Simulation summary

With GGA-PBEsol, we obtain for GdPd in Cmcm an a-axis lattice constant of 3.719 Å, a b of 10.525 Å and a c lattice constant of 4.503 Å. Experiment gives it a = 3.736, b = 10.55, c = 4.548 Å (diffraction, on the paper's own axes).

Calculations on SiI4 in Pa-3 with MS2 yield an E_f of -0.35 eV/atom. As measured, it has a formation enthalpy of -189.53 kJ/mol (298.15 K, solution calorimetry).

With GGA-PBEsol, we obtain for alpha-La2S3 an E_f of -2.24 eV/atom. In the lab, it shows a formation enthalpy of -1184.1 kJ/mol (rhomb, 298 K).

With OFR2, we obtain for Ir an elastic constant C33 of 636 GPa, an elastic constant C44 of 274 GPa and an elastic constant C66 of 274 GPa. Experiment gives it a C44 of 256 GPa (single crystal, 300 K).

Calculations on Pb4(BO3)2(SO4) in P2_1/c with rVV10 yield an a-axis lattice constant of 6.939 Å, a b of 16.124 Å, a c lattice constant of 9.715 Å and a unit-cell angle β of 110.64 °.

With BEEF-vdW, we obtain for α-ZrW2O8 an orientation-averaged shear modulus G of 31.0 GPa, an E (polycrystalline average) of 82.8 GPa, an aggregate Poisson's ratio of 0.335, an elastic constant C11 of 132 GPa, an elastic constant C12 of 59.6 GPa and an elastic constant C13 of 59.6 GPa. In the lab, it shows a C11 of 127.6 GPa (alpha, cubic, single crystal, 300 K, pulse-echo ultrasound) and a C12 of 75.5 GPa (0 K, resonant ultrasound).

Calculations on γ′-Ni3Al in Pm-3m with AM05 yield a bulk elastic modulus of 207 GPa. As measured, it has a bulk modulus of 165 GPa (powder, energy-dispersive XRD in diamond anvil cell).

Calculations on CsDyZnTe3 in Cmcm with GGA-PBEsol yield an a-axis lattice constant of 4.342 Å, a b of 16.784 Å and a c lattice constant of 11.488 Å. When CsDyZnTe3 (Cmcm) is measured, a = 4.384, b = 16.709, c = 11.619 Å (153 K, diffraction, on the paper's own axes).

With revPBE, we obtain for Rb2CO3 in P2_1/c (remark: it relaxed far from the starting structure) a computed band gap of 3.17 eV.

With B3LYP, we obtain for RbAuI3 in C2/m (remark: it relaxed far from the starting structure) a computed band gap of 1.85 eV. Experiment gives it a band gap of 1.11 eV (distorted double perovskite, monoclinic, powder absorption spectroscopy).

Calculations on KBO2 in R-3c with BEEF-vdW yield an a-axis lattice constant of 12.984 Å and a c lattice constant of 7.523 Å. When it is measured, a = 12.77, c = 7.35 Å.

Calculations on rhombohedral Bi2Te3 with LAK yield a computed direct band gap of 0.92 eV. Experiment gives it a smallest direct gap of 0.18 eV.

Calculations on rutile-type MnF2 with r2SCAN, with HSE06's ε∞ yield a static k value of 7.6.

Calculations on filled skutterudite PrRu4P12 with GGA-PBEsol yield a volume of 15.2 Å^3/atom.

With rev-vdW-DF2, we obtain for antifluorite Mg2Sn in Fm-3m an elastic constant C33 of 74.1 GPa, an elastic constant C44 of 32.5 GPa and an elastic constant C66 of 32.5 GPa. In the lab, it shows a C44 of 36.6 GPa.

With rVV10, we obtain for scheelite-type PbWO4 in I41/a an orientation-averaged shear modulus G of 26.8 GPa, an E (polycrystalline average) of 71.7 GPa, an aggregate Poisson's ratio of 0.341, an elastic constant C11 of 113 GPa, an elastic constant C12 of 70.6 GPa and an elastic constant C13 of 54.5 GPa.

With GGA-PBEsol, we obtain for olivine-type LiNiPO4 (remark: in its own antiferromagnetic order) a net magnetic moment μ of 0.00 μB per atom.

Calculations on orthorhombic HoCoO3 with GGA-PBEsol yield an E_f of -2.42 eV/atom.

With r2SCAN0, we obtain for LaAu in Pnma an a-axis lattice constant of 7.717 Å, a b of 4.956 Å and a c lattice constant of 5.808 Å. In experiments on LaAu (Pnma), a = 7.605 Å (single crystal, 295 K, single-crystal X-ray diffraction, on the paper's own axes).

With B3LYP, we obtain for layered LiVO2 in R-3m a m_spin(V) of 1.50 Bohr magnetons.

Calculations on hexagonal YMnO3 in P6_3cm with r2SCAN0 yield a volume of 12.2 Å^3/atom. Measurements on it find a volume of 12.37 Å³/atom (180 K, diffraction).

With r2SCAN+D3, we obtain for tetragonal Ta5Si3 a volume of 15.6 Å^3/atom. In the lab, Ta5Si3 (I4/mcm) shows a volume of 15.76 Å³/atom (diffraction).

Calculations on cooperite (PtS) with r2SCAN-L yield an E_f of -0.49 eV/atom. When it is measured, the formation enthalpy is -81.6 kJ/mol (cooperite).

With optB88-vdW, we obtain for o-Ni4B3 an E_f of -0.23 eV/atom. In the lab, it shows a formation enthalpy of -179.1 kJ/mol, or -0.2652 eV/atom (orthorhombic, 298 K).